Computed values

| crystal | symmetry | system | theory | remark | result | experiment |
|---|---|---|---|---|---|---|
| Sc2CoGaGe | No. 12 | uniaxial [100] strain of -4.5%, laterally clamped | DFT (PBEsol) | - | density of electronic states g(E) within roughly 0.2 eV on either side of the Fermi level 0.660 states/eV per atom; total energy per atom referenced to zero strain 21.51 meV per atom; uniaxial stress (tension positive) -9.660 GPa | - |
| Ag2InBi3 | No. 38 | (001)-plane biaxial strain: +1.5% | WC | - | density of electronic states g(E) within roughly 0.2 eV on either side of the Fermi level 0.433 states/eV per atom | - |
| Na4AuI5 | No. 166 | - | SevenNet-0 (machine-learned potential) | without LO-TO splitting | highest Γ-point phonon frequency 157 cm⁻¹ | - |
| C6H4N2O4 | No. 14 | 1.5 GPa | r2SCAN+D4 | - | mean atomic volume 9.4 A^3/atom | C6H4N2O4 (P21/c) at ambient pressure: volume 10.42 Å³/atom (diffraction) |
| CoPt6Fe5 | No. 65 | 7.5 GPa | DFT (PBEsol) | - | density of electronic states g(E) within roughly 0.4 eV on either side of the Fermi level 0.839 states/eV per atom; spin polarization ratio near the Fermi energy -32.46 %; maximum local spin moment 2.871 μB | - |
| TiNb2Cu | No. 99 | - | HSE06 hybrid DFT | - | density of electronic states g(E) within roughly 0.2 eV on either side of the Fermi level 0.624 states/eV per atom; mean Fermi velocity ⟨vF⟩ 4.946 10⁵ m/s | - |
| phenanthrene (C14H10) | - | 1 GPa | non-SCC DFTB+LJ (tight binding) | - | computed Eg 3.37 eV | - |
| C8H10O4 | P21 | - | rVV10 | - | mean atomic volume 8.3 A^3/atom | volume 8.64 Å³/atom (291 K, diffraction) |